{"compound": "monoclinic sodium antimony disulfide", "system": "structure relaxed at the r²SCAN level", "measured": "optical gap = 1.73 eV (at room temperature, by diffuse reflectance, on a powder)", "method": "HSE06", "computed electronic band gap [eV]": 1.58}
{"compound": "Heusler Pd2HfGa", "method": "MACE-MPA-0 (a learned potential that was trained on PBE), at its own relaxed structure and not DFT's", "formation energy [eV/atom]": -0.74}
{"compound": "chromium arsenide (CrAs)", "space_group": "Pnma", "method": "LAK", "formation energy [eV/atom]": -0.31}
{"compound": "sodium molybdate (Na2MoO4)", "space_group": "Fd-3m", "measured": "formation enthalpy = -1470 kJ/mol (solution calorimetry)", "method": "PBEsol", "formation energy [eV/atom]": -2.08}
{"compound": "MoPt2-type VPt2", "space_group": "Immm", "measured": "a = 2.724, b = 8.302 Å (X-ray powder diffraction, on the paper's own axes)", "method": "r2SCAN+D4", "unit cell dimension a [Å]": 2.722, "lattice constant b [Å]": 3.813, "unit-cell parameter c [Å]": 8.339}
{"compound": "type-IX clathrate Ba6Ge25", "method": "B3LYP", "formation energy [eV/atom]": -0.25}
{"compound": "hcp Ho", "space_group": "P63/mmc", "measured": "volume = 31.12 Å³/atom (diffraction)", "method": "r²SCAN", "volume per atom [Å³ per atom]": 31.6}
{"compound": "Ni2ZrAl", "space_group": "Fm-3m", "measured": "a = 6.123 Å (Cu2MnAl type)", "method": "optB88-vdW", "unit cell dimension a [Å]": 6.119}
{"compound": "Pb2MnO4", "space_group": "P-421c", "system": "at the r2SCAN+U geometry", "method": "r2SCAN0", "computed electronic band gap [eV]": 3.39}
{"compound": "zinc-blende InP", "space_group": "F-43m", "measured": "zone-centre LO phonon = 345 cm⁻¹ (zincblende)", "method": "HSEsol", "maximum phonon frequency at Γ with the non-analytical term correction [1/cm]": 351, "LO phonon frequency at Γ [1/cm]": 351}
{"compound": "skutterudite rhodium triarsenide", "method": "HSEsol", "C33 [GPa]": 278, "C44 [GPa]": 87.4, "C66 [GPa]": 87.4}
{"compound": "thiospinel manganese thiochromite", "measured": "a = 10.07 Å (spinel)", "method": "AM05", "unit cell dimension a [Å]": 9.876}
{"compound": "sodium lutetium sulfide (NaLuS2)", "space_group": "R-3m", "measured": "a = 3.887, c = 19.706 Å (diffraction)", "method": "r²SCAN", "unit cell dimension a [Å]": 3.890, "unit-cell parameter c [Å]": 19.793}
{"compound": "HoRh2", "space_group": "Fd-3m", "measured": "volume = 17.06 Å³/atom (diffraction)", "method": "revTPSS", "volume per atom [Å³ per atom]": 17.1}
{"compound": "hexagonal lanthanum oxysulfide", "space_group": "P-3m1", "measured": "volume = 19.70 Å³/atom (diffraction)", "method": "RPBE", "volume per atom [Å³ per atom]": 20.5}
{"compound": "Tl-2212 (Tl-2212)", "method": "vdW-DF2", "formation energy [eV/atom]": -1.77}